Calculated properties

A neutral Te interstitial in Hf4TaS6Te4 (space group P-3m1) (45-atom cell, from the pure elements) was studied in r2SCAN+D3(BJ), where its formation energy E_f equals 2.95 eV. Th2Ga (space group I4/mcm) was studied in PET-MAD-S 1.6 (machine-learned potential), where its cell volume per atom equals 27.3 Å^3/atom. When it is measured, the volume is 27.75 Å³/atom (diffraction). A free-standing 2D crystal of ordered W0.5Mo0.5S1.75Se0.25 (space group #6) (thickness 1 layer) was studied in PBE0@PBE, where its calculated band gap equals 3.04 eV. Within HSE06@PBE, the (010) surface plane of Ta2O5 (tantalum pentoxide) (space group #59) (13.0 Å thin film) is found to have a calculated E_g^dir of 3.907 eV. In experiments on bulk Ta2O5 (Amm2), the band gap is 4.0 eV (powder, diffuse reflectance). Within DFT-PBEsol, ordered Zn0.5Cd0.5S0.5Se0.5 (space group #6) (remark: doubtful: it includes the strain energy of another functional's geometry) is found to have an excess enthalpy over a mechanical mixture of R3m Zn2SSe and R3m Cd2SSe of 13.72 meV atom⁻¹. A Ba substitutional on K in cubic perovskite potassium nickel trifluoride (25% Ba substitution) was studied in DFT-PBEsol (remark: doubtful: the cells may be in different spin or electronic states, so their differences needn't come from the stated change), where its calculated maximum bandgap in the neighbourhood of the Fermi energy equals 0.491 eV and its calculated occupied-unoccupied gap equals 0.000 eV. When undoped KNiF3 (cubic perovskite, Pm-3m) is measured, the band gap is 6.2 eV (approximate value). MoSiC2 (space group #186) was studied in r2SCAN+rVV10 (remark: doubtful: the average over energy may be far from the value at the Fermi level itself, and can even change the other way), where its density of states within about 0.4 eV of the Fermi energy equals 0.469 states/eV per atom. A neutral Te vacancy in CdTe (space group I-4m2) (under +0.75% of biaxial strain in the (001) plane, 32-atom cell) was studied in LAK, where its calculated maximum bandgap in the neighbourhood of the Fermi energy equals 1.656 eV and its calculated occupied-unoccupied gap equals 1.656 eV. Experimentally, undoped CdTe (F-43m) has a band gap of 1.47 eV (300 K). A free-standing 2D crystal of ordered In0.5Al0.5Se was studied in DFT-PBE, where its IP equals 5.74 eV. Ge substituting for As (next to 4 Ga) in InGaPAs (space group R3m) (1 in 8) was studied in DFT (LDA) (remark: doubtful: it includes the strain energy of another functional's geometry), where its ΔE_sub equals 1.05 eV. Within MEAM (force field), the (111) surface plane of face-centered cubic zirconium (7.7 Å thin film) is found to have a surface formation energy of 2.06 J/m^2. Measurements on Zr (α (hcp), P63/mmc) find a mean surface energy of 1.9 J/m². GeBi2Te4 (space group #166) was studied in DFT-HSE06, where its calculated band gap equals 1.02 eV. Measurements on it find a band gap of 0.2 eV (0 K). ordered SnSe0.625S0.375 (space group #8) was studied in DFT (LDA) (remark: doubtful: it includes the strain energy of another functional's geometry), where its excess enthalpy over a mechanical mixture of Pnma SnS and Pnma SnSe equals 8.054 meV atom⁻¹. The (100) surface plane of ZnSnO3 (zinc metastannate) (space group #12) (12.6 Å thin film) was studied in DFT-r2SCAN, where its calculated E_g^dir equals 1.147 eV. In the lab, bulk ZnSnO3 (R-3) shows a band gap of 3.7 eV (powder, optical absorption). Within DFT-PBEsol, C49 hafnium disilicide is found to have a cell volume per atom of 16.0 Å^3/atom. When it is measured, the volume is 16.23 Å³/atom (diffraction). Within DFT (LDA), the (11-20) surface plane of ordered Sc0.5Ga0.5N (space group #156) (6.7 Å thin film) is found to have a calculated E_g^dir of 2.026 eV. alpha-zirconium monosilicide was studied in DFT (LDA), where its density of states within about 0.2 eV of the Fermi energy equals 0.268 states/eV per atom. BaRhAgAs2 (space group I-4m2) was studied in DFT-PBEsol, where its density of states within about 0.2 eV of the Fermi energy equals 0.769 states/eV per atom. The (11-20) surface plane of LiAg2Cl2Br (space group #156) (7.7 Å thin film) was studied in LAK, where its IP equals 6.52 eV. Within r2SCAN+D3(BJ), a sheet of Sn2SSe3 (space group Pc) (2 layers) (remark: doubtful) is found to have an electron affinity (EA) of 5.16 eV. Within DFT (LDA), an Au substitutional on Cu in AgCu3Mg2 (space group #166) (8.33% Au substitution) is found to have a length of lattice vector a of 4.937 Å, a unit-cell parameter c of 12.78 Å, an average of the 6 shortest interatomic distances from the doping site of 2.600 Å and a ΔV/V (per-atom volumes) of 2.037 %. The (110) surface of RuIr (space group P4/mmm) (9.6 Å film) was studied in DFT (LDA) (remark: doubtful: it includes the strain energy of another functional's geometry), where its surface formation energy equals 3.69 J/m^2. Within PBE0@PBE, the (100) surface plane of theta-alumina (11.6 Å thin film) is found to have an electron affinity (EA) of 1.88 eV. When Al2O3 (phase not stated) is measured, the electron affinity is 1 eV. A thin (11-20)-oriented layer of ordered AlP0.25As0.5Sb0.25 (~8 Å thick, indexed on the ordered crystal's axes) was studied in PBE0@PBE, where its calculated band gap equals 2.22 eV.